First-principles data

A15 V3Si (space group Pm-3n) by PBE+D3 => volume 12.4 Å3/atom [observed: volume 13.03 Å³/atom (diffraction)]
Nd3Ga3Ge2O10S3 (space group P-62c) by r2SCAN0 => volume 15.2 Å3/atom